Task: estimate the DFT-PBEsol result for Nb2Ti6Si7Ge (space group Pmmm).
Answer: average volume per atom 14.7 A^3/atom

Task: estimate the GFN1-xTB (tight binding) result for orthorhombic Al3As4In (space group No. 38).
Answer: average volume per atom 22.0 A^3/atom

Task: estimate the MACE-MPA-0 (machine-learned potential) result for tetragonal CoF6K2Ni (space group No. 123) (ε_biax = +1% in the (001) plane).
Answer: average volume per atom 14.1 A^3/atom

Q: What does DFT-r2SCAN give for tetragonal HgPb2Sn2Te5 (space group No. 99)?
A: The average volume per atom is 31.8 A^3/atom.

When LuO4V (I41/amd) is measured, the volume is 12.80 Å³/atom (298 K, diffraction).
Task: estimate the MACE-MPA-0 (machine-learned potential) result for scheelite-type LuO4V (space group No. 88).
Answer: average volume per atom 11.7 A^3/atom

Task: estimate the PET-MAD-S 1.6 (machine-learned potential) result for trigonal Al2GaP3 (space group No. 156).
Answer: average volume per atom 20.4 A^3/atom

Q: What does DFT-PBEsol give for tetragonal Al2LaO6Y (space group No. 121) (ε_biax = -3.6% in the (001) plane)?
A: The average volume per atom is 10.0 A^3/atom.

Experiment gives unstrained Cu2MgNd2 (P4/mbm) a volume of 23.26 Å³/atom (diffraction).
Q: What does DFT-PBEsol give for tetragonal Cu2MgNd2 (space group No. 127) (ε_biax = -0.8% in the (001) plane)?
A: The average volume per atom is 22.1 A^3/atom.

Q: What does DFT-PBEsol give for cubic O6Pb2TaTi (space group No. 225)?
A: The average volume per atom is 12.7 A^3/atom.

Task: estimate the PBE+D3(BJ) result for Mg2Br3I (space group P3m1).
Answer: average volume per atom 28.1 A^3/atom

Task: estimate the PET-OMat-S (machine-learned potential) result for MoCrBi4 (space group C2) (+3% uniaxial strain along [001]).
Answer: average volume per atom 27.1 A^3/atom

In the lab, CuInS2 (I-42d) shows a volume of 21.20 Å³/atom (diffraction).
Task: estimate the DFT-PBE result for chalcopyrite CuInS2 (space group I-42d).
Answer: average volume per atom 21.9 A^3/atom